Computed values

compound	symmetry	case	theory	remark	result	observed
InZrSc	P6$_{3}$/mmc	-	PBEsol	-	C$_{33}$ 159.4 GPa; C$_{44}$ 50.13 GPa; ħω_p (directional average) 3.535 eV; in-plane Drude plasma frequency 2.591 eV; c-axis unscreened plasma energy 4.907 eV; directionally averaged resistivity–mean free path product 11.32 10⁻¹⁶ Ω m²	-
B2 HfCo	Pm-3m	-	HISS	not the ground state	computed VBM–CBM gap 0.0 eV	-
LaAlSe2	Pmn21	-	r2SCAN	-	electron band mass 0.94 mₑ	-
BiZrHf	I4/mmm	-	r2SCAN	-	theoretical density 11.23 g/cm3; mean distance to the closest neighbouring atom 2.978 Å; a 4.254 Å; lattice constant c 15.65 Å; ⟨d⟩ from the Hf site to its 5 NNs 3.014 Å	-
BiP$_{3}$O$_{4}$F$_{4}$	P1	-	LDA	doubtful: it includes the strain energy of another functional's geometry	formation enthalpy -2.0 eV/atom	-
Ta2TiWC2	P3m1	-	r2SCAN	-	average volume per atom 13 Å³/atom	-
Bi$_{2}$BaO$_{6}$	P-31m	-	PBEsol+D3(BJ)	-	frequency of the lowest Γ-point optical mode (negative values denote imaginary frequencies) 76.46 cm^-1	-
Mn$_{3}$CoMgO$_{8}$	P6$_{3}$mc	-	SevenNet-l3i5 (machine-learned potential)	not the ground state	elastic-constant Debye temperature T$_{D}$ 507.3 K	-
rutile GeO2	P42/mnm	-1% uniaxial strain along [001]	PET-OMat-S (machine-learned potential)	-	strain-induced change in total energy 1.179 meV per atom; uniaxial tensile stress (negative in compression) -3.943 GPa	-
Zn2PN3	Cmc21	+2% biaxial strain in the (010) plane	SCAN+rVV10	-	computed minimum vertical band gap 3.633 eV	-
TaVIr2O8	Immm	+1% biaxial strain in the (001) plane, other dimensions held	N12	-	density of states within about 0.4 eV of the Fermi energy 0.509 states/eV per atom; maximum local spin moment 0.000 μ_B; strain-induced change in total energy 4.339 meV per atom; avg. in-plane stress (+ = tension) 7.010 GPa	-
In$_{3}$Hg$_{3}$As$_{2}$PSe$_{3}$	Cm	-	PBEsol	without LO-TO splitting	maximum zone-center phonon frequency (no LO-TO splitting) 311 cm^-1	-
TlLi$_{2}$PO$_{4}$	I-42m	-	RPA@r2SCAN	-	formation enthalpy -2.2 eV/atom	-
TaNbAl4	F-43m	-	PBEsol	-	frequency of the lowest Γ-point optical mode (negative values denote imaginary frequencies) 115.2 cm^-1; λ 0.634; electron mean free path at 300 K 3.989 nm	-
MgCdZn2	I-4m2	-	PET-OMat-S (machine-learned potential)	-	average volume per atom 19 Å³/atom	-
GaFe$_{2}$CrC	P4/mmm	-	SevenNet-0 (machine-learned potential)	-	frequency of the highest optical mode at Γ in the computed cell 624.2 cm^-1	-
SnIn$_{5}$Ni$_{2}$Sr$_{2}$	C2	-	r2SCAN	-	formation enthalpy -0.4 eV/atom	-
Bi$_{3}$SbS$_{3}$Te$_{3}$	Pm	under uniaxial strain of -2.4% in the [010] direction, other dimensions fixed	SevenNet-0+D3(BJ) (machine-learned potential)	without LO-TO splitting	maximum zone-center phonon frequency (no LO-TO splitting) 219 cm^-1	-
Al$_{2}$Ga$_{2}$N$_{3}$Sb	Cmm2	-	HSE06	-	formation enthalpy -0.2 eV/atom	-
LaHSe$_{2}$	P2$_{1}$/m	-	r2SCAN+D3(BJ)	-	electron band mass 1.35 mₑ	-
ZnCd$_{2}$Mg$_{2}$Te$_{5}$	R3m	-	PET-OMat-S+D3(BJ) (machine-learned potential)	-	average volume per atom 33 Å³/atom	-
WTiN	Imma	-	PBEsol	-	resistivity ρ at 300 K 28 μΩ-cm	-
CdSc$_{2}$O$_{4}$	R3m	-	PBEsol	-	incompressibility 152 GPa	-
Lu$_{2}$SrS$_{2}$H$_{4}$	I4/mmm	-	SOGGA	-	average volume per atom 14 Å³/atom	-
Fe$_{2}$Pr	Fd-3m	-	MACE-MPA-0 (machine-learned potential)	-	average volume per atom 17 Å³/atom	-
CdNaCs$_{2}$F$_{6}$	Fm-3m	biaxially strained by +3.6% in the (001) plane	rSCAN	-	density of states within about 0.2 eV of the Fermi energy 0.881 states/eV per atom	-
NiC$_{2}$N$_{2}$S$_{2}$	C2/m	-	LDA+U	-	average volume per atom 15 Å³/atom	volume 15.96 Å³/atom (2 K, diffraction)
GaInN$_{2}$	Cm	-	r2SCAN	-	longitudinal wave speed c$_{L}$ in a polycrystal 6.359 km/s; transverse sound velocity v$_{t}$ of the polycrystalline aggregate 3.440 km/s; elastic-constant Debye temperature T$_{D}$ 480.8 K	-
Cd$_{3}$Mg$_{2}$S$_{4}$Se	R3m	biaxially strained by +1.5% in the (10-10) plane	PBEsol	without LO-TO splitting	maximum zone-center phonon frequency (no LO-TO splitting) 361 cm^-1	-
LaInRb$_{2}$S$_{4}$	P2/m	-	PBEsol	-	incompressibility 43 GPa	-
Cs3TaS2Po2	Fmm2	-	HSE06	-	frequency of the lowest Γ-point optical mode (negative values denote imaginary frequencies) 28.11 cm^-1	-
Cd$_{2}$GeS$_{4}$	I-42m	-	r2SCAN0	-	computed VBM–CBM gap 4.0 eV	-